{"formula": "SrHfMn2Ga10", "sg": "#47", "xc": "MACE-MPA-0 (machine-learned potential)", "average volume per atom [Å³ per atom]": 18}
{"formula": "Li2PCl5", "sg": "I4/m", "xc": "DFT-LDA", "average volume per atom [Å³ per atom]": 19}
{"formula": "NbW3", "sg": "#221", "xc": "DFT (PBEsol)", "average volume per atom [Å³ per atom]": 16}
{"formula": "Fe3Co4PtPd4", "sg": "#25", "xc": "SevenNet-0 (machine-learned potential)", "average volume per atom [Å³ per atom]": 13}
{"formula": "bixbyite Sc2O3", "xc": "PET-OMAD-S (machine-learned potential)", "average volume per atom [Å³ per atom]": 12, "expt.": "volume 11.89 Å³/atom (296 K, diffraction)"}
{"formula": "InN", "xc": "PET-OMAD-S+D3(BJ) (machine-learned potential)", "average volume per atom [Å³ per atom]": 15, "expt.": "volume 15.39 Å³/atom (diffraction)"}
{"formula": "CdMn2ZnTe4", "sg": "#8", "case": "-2% biaxial strain in the (001) plane", "xc": "DFT (PBEsol)", "average volume per atom [Å³ per atom]": 30}
{"formula": "InGa3As4", "sg": "P3m1", "xc": "DFT (PBE)", "average volume per atom [Å³ per atom]": 25}
{"formula": "ordered Ge0.75Si0.25", "sg": "#160", "case": "-3% biaxial strain in the (10-10) plane", "xc": "PET-OMAD-S (machine-learned potential)", "average volume per atom [Å³ per atom]": 21}
{"formula": "GaAlO3", "sg": "#161", "case": "at 2.5 GPa", "xc": "PET-MAD-S 1.6 (machine-learned potential)", "average volume per atom [Å³ per atom]": 9}
{"formula": "TaReS4", "sg": "#164", "case": "at 6 GPa", "xc": "rev-vdW-DF2", "average volume per atom [Å³ per atom]": 17}
{"formula": "Ga2Al2PSb3", "sg": "Pm", "xc": "MACE-MPA-0 (machine-learned potential)", "average volume per atom [Å³ per atom]": 27}
{"formula": "MnFe2Co4Ni5", "sg": "Pmmm", "case": "at 8 GPa", "xc": "DFT (PBEsol)", "average volume per atom [Å³ per atom]": 10}
{"formula": "BaPbHf2O6", "sg": "#123", "xc": "MACE-MPA-0 (machine-learned potential)", "average volume per atom [Å³ per atom]": 15}
{"formula": "NbSiC2", "sg": "#156", "case": "P3m1 order with 38% unlike pairs", "xc": "DFT (PBE)", "average volume per atom [Å³ per atom]": 12}
{"formula": "B1 SrTe", "xc": "r2SCAN+D3(BJ)", "average volume per atom [Å³ per atom]": 37}